HSE06 hybrid DFT gives ordered EuZn2Si1.5Ge0.5 [Amm2] a calculated electronic band gap of 0.0 eV.
HSEsol predicts that LiTlBr2Cl2 [Cm] (1 + 1 superlattice) has a calculated electronic band gap of 2.2 eV.
HSE06 hybrid DFT gives Ga3P2As [I-4m2] a calculated electronic band gap of 2.2 eV.
DFT-LDA gives cubic barium zirconate [Pm-3m] a calculated electronic band gap of 3.1 eV. In the lab, it shows a band gap of 4.93 eV (powder, diffuse reflectance).